Simulation summary

ωB97X run on RbAgH2Br4 (I222), S substituting for Br, 1 in 16 (remark: doubtful) finished: theoretical width of the largest electronic gap close to EF = 5.289 eV
SOGGA11 run on O6 Pb2 Sn1 Ti1 (R3) finished: theoretical width of the largest electronic gap close to EF = 2.583 eV, theoretical energy gap between occupied and unoccupied states = 2.583 eV
DD-r2SCANH run on Hf2 S10 Ti2 Zr1 (P-3m1) finished: theoretical width of the largest electronic gap close to EF = 1.107 eV, theoretical energy gap between occupied and unoccupied states = 1.107 eV
hybrid DFT (HSE06) run on monoclinic Cu2SiS3 (Cc), Cr substituting for Cu (site 1 of 2), 8.33% Cr finished: theoretical width of the largest electronic gap close to EF = 1.563 eV, theoretical energy gap between occupied and unoccupied states = 1.563 eV, total magnetic moment per cell = 5 μ_B, largest single-site spin moment (m_max) = 3.976 μ_B [observed: undoped Cu2SiS3 (Cc): band gap = 2.56 eV (powder)]
hybrid DFT (HSE06) run on Bi1 Ge1 Na1 Te3 (P3m1), neutral Vac_Bi, 24-site supercell finished: theoretical width of the largest electronic gap close to EF = 1.014 eV, theoretical energy gap between occupied and unoccupied states = 0.000 eV, largest single-site spin moment (m_max) = 0.150 μ_B
HLE16 run on Al1 B1 Ga1 P3 (P3m1), neutral B_P (site 2 of 6), 48-site supercell finished: theoretical width of the largest electronic gap close to EF = 0.359 eV, theoretical energy gap between occupied and unoccupied states = 0.359 eV
DFT (LDA) run on HZnOF (Pnma) finished: theoretical width of the largest electronic gap close to EF = 2.548 eV, theoretical energy gap between occupied and unoccupied states = 2.548 eV [observed: HZnOF (Pna21): optical gap = 3.25 eV (298 K, indirect transition assumed in Tauc analysis, UV-Vis Tauc plot)]
hybrid DFT (HSE06) run on cubic rubidium hexafluorotitanate (Fm-3m), O_F, substitution level 1/24 (remark: doubtful) finished: theoretical width of the largest electronic gap close to EF = 2.794 eV
DFT (r2SCAN) run on B5 N3 P2 (Imm2) finished: theoretical width of the largest electronic gap close to EF = 0.365 eV, theoretical energy gap between occupied and unoccupied states = 0.365 eV
hybrid DFT (HSE06) run on Mo2 Se2 Te4 W1 (P-6m2), P_Te (site 2 of 2), substitution level 1/16 finished: theoretical width of the largest electronic gap close to EF = 0.340 eV, theoretical energy gap between occupied and unoccupied states = 0.000 eV
hybrid DFT (HSE06) run on Hf1 O3 Ra1 (Pm-3m) finished: theoretical width of the largest electronic gap close to EF = 5.161 eV, theoretical energy gap between occupied and unoccupied states = 5.161 eV
DD-PBE0 run on Al1 Ga1 Mg1 Se3 Te1 (P1) finished: theoretical width of the largest electronic gap close to EF = 2.822 eV, theoretical energy gap between occupied and unoccupied states = 2.822 eV
mBEEF run on strontium orthostannate (P42/ncm), S_O (site 2 of 3), substitution level 1/16 finished: theoretical width of the largest electronic gap close to EF = 2.913 eV, theoretical energy gap between occupied and unoccupied states = 2.913 eV [observed: undoped Sr2SnO4 (Cmce): optical gap = 4.6 eV (roughly, at an unstated temperature, by optical absorption)]
B3LYP run on B4 Ga1 P4 Sb1 (I-4) finished: theoretical width of the largest electronic gap close to EF = 2.295 eV, theoretical energy gap between occupied and unoccupied states = 2.295 eV
hybrid DFT (HSE06) run on KNaPH (P3m1), Ba substituting for K, 1 in 18 finished: theoretical width of the largest electronic gap close to EF = 1.592 eV, largest single-site spin moment (m_max) = 0.005 μ_B
B3LYP run on Cd4Zn2S5Te (P1) finished: theoretical width of the largest electronic gap close to EF = 1.501 eV, theoretical energy gap between occupied and unoccupied states = 1.501 eV
DFT-PBEsol run on Ga5AlN6 (Pm), neutral Ga vacancy (site 1 of 5), 24-atom cell finished: theoretical width of the largest electronic gap close to EF = 0.936 eV, theoretical energy gap between occupied and unoccupied states = 0.000 eV
DD-RSH-CAM run on Cd2 Mg1 S3 (Cm) finished: theoretical width of the largest electronic gap close to EF = 3.551 eV, theoretical energy gap between occupied and unoccupied states = 3.551 eV
DD-r2SCANH run on rhombohedral germanium telluride, Ti_Ge, substitution level 1/16 finished: theoretical width of the largest electronic gap close to EF = 0.508 eV, theoretical energy gap between occupied and unoccupied states = 0.508 eV, total magnetic moment per cell = 2 μ_B, largest single-site spin moment (m_max) = 1.527 μ_B [observed: undoped GeTe (distorted rock salt, R3m): band gap = 0.6 eV]
DFT (r2SCAN) run on Ga5 In3 P8 (Fmm2) finished: theoretical width of the largest electronic gap close to EF = 1.639 eV, theoretical energy gap between occupied and unoccupied states = 1.639 eV
hybrid DFT (HSE06) run on Ba1 F8 Fe2 (C2) finished: theoretical width of the largest electronic gap close to EF = 5.239 eV, theoretical energy gap between occupied and unoccupied states = 5.239 eV, largest single-site spin moment (m_max) = 4.219 μ_B
hybrid DFT (HSE06) run on cotunnite hafnia, Cd_Hf, substitution level 1/8 finished: theoretical width of the largest electronic gap close to EF = 4.022 eV, theoretical energy gap between occupied and unoccupied states = 0.496 eV, total magnetic moment per cell = 2 μ_B, largest single-site spin moment (m_max) = 0.618 μ_B [observed: undoped HfO2 (monoclinic, P21/c): band gap = 5.7 eV]
DSH run on In2 N6 Sc3 Y1 (P3m1), neutral Sc_In (site 1 of 2), 48-site supercell finished: theoretical width of the largest electronic gap close to EF = 1.800 eV, theoretical energy gap between occupied and unoccupied states = 1.800 eV
hybrid DFT (HSE06) run on chalcopyrite copper aluminum diselenide, Te_Al, substitution level 1/8 (remark: doubtful: the run may have ended in a false, metastable or unconverged electronic or spin state) finished: theoretical width of the largest electronic gap close to EF = 0.846 eV, theoretical energy gap between occupied and unoccupied states = 0.000 eV, total magnetic moment per cell = 0.000 μ_B, largest single-site spin moment (m_max) = 0.000 μ_B [observed: undoped CuAlSe2 (I-42d): band gap = 2.7 eV]